Fe2 Ir1 O6 Sb1 [Cmc2_1]; PBE+U; length of lattice vector a: 8.825 angstrom; lattice constant b: 13.59 angstrom; lattice parameter c: 5.504 angstrom
Al1 C2 Cr4 Sn1 [P-6m2]; PBEsol; length of lattice vector a: 2.921 angstrom; lattice parameter c: 12.57 angstrom; density ρ: 6.750 g/cc; nearest-neighbor distance averaged over all atoms: 2.153 angstrom; shortest C nearest-neighbour distance: 1.960 angstrom; longest center-to-vertex distance in the C coordination polyhedron: 1.969 angstrom
YSc2In3N6 [C2/m], +0.5% biaxial strain in the (010) plane; PBEsol; length of lattice vector a: 14.40 angstrom; lattice constant b: 3.286 angstrom; lattice parameter c: 6.491 angstrom; density ρ: 6.762 g/cc; nearest-neighbor distance averaged over all atoms: 2.271 angstrom; shortest Y nearest-neighbour distance: 2.326 angstrom
Sb2 Te3 [R-3m], under 4 GPa pressure; PBE+D3(BJ); length of lattice vector a: 4.171 angstrom; lattice parameter c: 29.03 angstrom; density ρ: 7.132 g/cc; nearest-neighbor distance averaged over all atoms: 2.989 angstrom; shortest Te nearest-neighbour distance: 2.964 angstrom; longest center-to-vertex distance in the Te coordination polyhedron: 3.087 angstrom; vs measured: Sb2 Te3 (R-3m) at ambient pressure: a = 4.264, c = 30.424 Å; Sb2 Te3 (trigonal, R-3m) at ambient pressure: density 6.47 g/cm³
In1 Sb1 Se3 [R3m], ε_biax = -0.75% in the (0001) plane; r2SCAN+D3(BJ); length of lattice vector a: 3.971 angstrom; lattice parameter c: 28.62 angstrom; density ρ: 6.036 g/cc; nearest-neighbor distance averaged over all atoms: 2.748 angstrom; shortest In nearest-neighbour distance: 2.658 angstrom; longest center-to-vertex distance in the In coordination polyhedron: 2.901 angstrom; vs measured: unstrained In1 Sb1 Se3 (α, orthorhombic): density 6.11 g/cm³ (calculated from lattice parameters)
TlI, sheet; PBE; length of lattice vector a: 5.008 angstrom; nearest-neighbor distance averaged over all atoms: 3.339 angstrom; height difference Δz between the highest and lowest atoms: 3.346 angstrom; shortest Tl nearest-neighbour distance: 3.339 angstrom; longest center-to-vertex distance in the Tl coordination polyhedron: 3.541 angstrom
Al1 Ga2 In2 P5 [Cm], ε_biax = +2% in the (010) plane; PBEsol; length of lattice vector a: 13.44 angstrom; lattice constant b: 3.920 angstrom; lattice parameter c: 9.920 angstrom; density ρ: 4.022 g/cc; nearest-neighbor distance averaged over all atoms: 2.417 angstrom; shortest P nearest-neighbour distance: 2.372 angstrom
Ge5 Si1 [P3m1]; PBEsol; length of lattice vector a: 3.989 angstrom; lattice parameter c: 9.770 angstrom; density ρ: 4.825 g/cc; nearest-neighbor distance averaged over all atoms: 2.431 angstrom
Ge1 In2 O6 Sn1 [P-6m2], under 16 GPa pressure; PBE; length of lattice vector a: 3.440 angstrom; density ρ: 6.957 g/cc; nearest-neighbor distance averaged over all atoms: 2.052 angstrom; Sn-site bond length averaged over the 3 nearest neighbours: 1.986 angstrom
cubic Hf3N4, ε_biax = -2% in the (111) plane; PBE; length of lattice vector a: 6.657 angstrom; density ρ: 13.33 g/cc; nearest-neighbor distance averaged over all atoms: 2.192 angstrom; shortest N nearest-neighbour distance: 2.191 angstrom; longest center-to-vertex distance in the N coordination polyhedron: 2.589 angstrom; strain perpendicular to the (111) plane: 1.558 %; vs measured: unstrained Hf3N4 (I-43d): a = 6.701 Å (powder X-ray diffraction); unstrained Hf3N4 (cubic (c-Hf3N4), I-43d): density 13.06 g/cm³
K1 Nb2 O8 V1 [Pmmn]; PBE+U; length of lattice vector a: 3.767 angstrom; lattice constant b: 9.112 angstrom; lattice parameter c: 10.94 angstrom
ordered AlAs0.5Sb0.5 [Pmm2]; PBEsol; length of lattice vector a: 4.782 angstrom; lattice constant b: 5.372 angstrom; lattice parameter c: 3.162 angstrom; density ρ: 5.123 g/cc; nearest-neighbor distance averaged over all atoms: 2.687 angstrom
Er4Ni13B4 [Cmmm]; PBE; length of lattice vector a: 11.89 angstrom; lattice constant b: 12.10 angstrom; lattice parameter c: 3.863 angstrom
ordered In0.4Ga0.6N [R3m]; PBEsol; length of lattice vector a: 3.313 angstrom; lattice parameter c: 40.97 angstrom; density ρ: 6.510 g/cc; nearest-neighbor distance averaged over all atoms: 1.991 angstrom
O2 Sn1 Zn1 [Pm], under 12 GPa pressure; r2SCAN+D3(BJ); length of lattice vector a: 4.549 angstrom; lattice constant b: 3.146 angstrom; lattice parameter c: 10.73 angstrom; density ρ: 7.042 g/cc; nearest-neighbor distance averaged over all atoms: 2.025 angstrom; shortest Zn nearest-neighbour distance: 1.966 angstrom
GeSi2O6 [C222], -2.4% biaxial strain in the (001) plane; PBEsol; length of lattice vector a: 5.020 angstrom; lattice constant b: 8.828 angstrom; lattice parameter c: 5.832 angstrom; density ρ: 2.889 g/cc; nearest-neighbor distance averaged over all atoms: 1.625 angstrom; shortest Si nearest-neighbour distance: 1.608 angstrom
N3 Nb1 Zr2 [I4/mmm], uniaxial [001] strain of +1%; PBE; length of lattice vector a: 3.199 angstrom; lattice parameter c: 13.80 angstrom; density ρ: 7.463 g/cc; nearest-neighbor distance averaged over all atoms: 2.240 angstrom; shortest Nb nearest-neighbour distance: 2.262 angstrom; longest center-to-vertex distance in the Nb coordination polyhedron: 2.320 angstrom
C7 Ge5 [Cm], under 4 GPa pressure; r2SCAN; length of lattice vector a: 13.23 angstrom; lattice constant b: 2.852 angstrom; lattice parameter c: 7.653 angstrom; density ρ: 5.240 g/cc; nearest-neighbor distance averaged over all atoms: 1.741 angstrom; shortest C nearest-neighbour distance: 1.338 angstrom
As2 Ba1 Co1 Cu1 [I-4m2], ε_biax = -1% in the (001) plane; PBE; length of lattice vector a: 4.092 angstrom; lattice parameter c: 12.36 angstrom; density ρ: 6.576 g/cc; nearest-neighbor distance averaged over all atoms: 2.603 angstrom; shortest Cu nearest-neighbour distance: 2.396 angstrom; longest center-to-vertex distance in the Cu coordination polyhedron: 2.396 angstrom
Cd1 S1 Se4 [Pmn2_1]; r2SCAN+D3(BJ); length of lattice vector a: 7.634 angstrom; lattice constant b: 7.159 angstrom; lattice parameter c: 6.990 angstrom; density ρ: 4.002 g/cc; nearest-neighbor distance averaged over all atoms: 2.349 angstrom; shortest Se nearest-neighbour distance: 2.135 angstrom
C1 N4 Ti5 [I4/m]; r2SCAN; length of lattice vector a: 6.739 angstrom; lattice parameter c: 4.250 angstrom; density ρ: 5.290 g/cc; nearest-neighbor distance averaged over all atoms: 2.108 angstrom; shortest Ti nearest-neighbour distance: 2.102 angstrom; longest center-to-vertex distance in the Ti coordination polyhedron: 2.163 angstrom
Ge1 Rb2 Se3 [C2/m], ε_biax = +1.5% in the (001) plane; PBEsol; length of lattice vector a: 14.14 angstrom; lattice constant b: 7.190 angstrom; lattice parameter c: 10.03 angstrom; density ρ: 3.843 g/cc; nearest-neighbor distance averaged over all atoms: 2.701 angstrom; shortest Ge nearest-neighbour distance: 2.308 angstrom; vs measured: Ge1 Rb2 Se3 (C2/m): a = 13.885, b = 7.133, c = 9.984 Å (X-ray diffraction, on the paper's own axes)
Ni5 Pt2 [R-3m], spin-polarized, FM; PBEsol; length of lattice vector a: 2.608 angstrom; lattice parameter c: 42.97 angstrom; density ρ: 13.46 g/cc; nearest-neighbor distance averaged over all atoms: 2.477 angstrom
B3 Li3 Ni1 O7 [P-1]; PBE+U; length of lattice vector a: 3.232 angstrom; lattice constant b: 8.766 angstrom; lattice parameter c: 9.605 angstrom